In the lab, ZnTe (P63mc) shows a volume of 27.59 Å³/atom (diffraction). When wurtzite zinc telluride is calculated with PBE+D3, the volume is 29 Å³/atom.
We ran PBE on rock-salt strontium telluride (space group Fm3̄m) and found that its volume is 38 Å³/atom.
We ran MS2 on Ti₃ZrO₈ (titanium zirconium oxide) (space group P4̄2m) and found that its volume is 10 Å³/atom.
We ran optB88-vdW on Sr₃ZrTiRuO₉ (space group P3m1) and found that its volume is 13 Å³/atom.
In the lab, GeFe2O4 (Fd-3m) shows a volume of 10.63 Å³/atom (diffraction). When brunogeierite (GeFe₂O₄) is calculated with LDA, the volume is 10 Å³/atom.
When Ir₄C (iridium carbide) (space group Pm3̄m) is calculated with PBE, the volume is 14 Å³/atom.
When MgCdZnTe₃ (magnesium cadmium zinc telluride) (space group P3m1) is calculated with MACE-MPA-0 (machine-learned potential), the volume is 34 Å³/atom.
When CuAu-ordered InGaSb2 (space group P-4m2) is calculated with PBE, the volume is 33 Å³/atom.
We ran PBE+D3(BJ) on SnGeSe2S2 (space group C2) and found that its volume is 27 Å³/atom.
We ran PET-MAD-S 1.6 (machine-learned potential) on HfTiSi2 (space group Pmc21) and found that its volume is 16 Å³/atom.
Experimentally, SiO2 (P41212) has a volume of 14.40 Å³/atom (338 K, diffraction). When low cristobalite (silicon dioxide) is calculated with PBEsol, the volume is 15 Å³/atom.
When GeSi₃ (space group P3m1) is calculated with MACE-MPA-0 (machine-learned potential), the volume is 21 Å³/atom.
When Zr₃CN (space group R3̄) is calculated with PET-OMat-S (machine-learned potential), the volume is 15 Å³/atom.
When Si₂CGe (space group R3m) is calculated with PET-MAD-S 1.6 (machine-learned potential), the volume is 16 Å³/atom.
We ran MACE-MPA-0+D3(BJ) (machine-learned potential) on Bi₄PO₄Cl (space group C2/m) and found that its volume is 19 Å³/atom.
In the lab, Ti2O3 (R-3c) shows a volume of 10.53 Å³/atom (diffraction). We ran PBEsol on corundum-type titanium sesquioxide and found that its volume is 10 Å³/atom.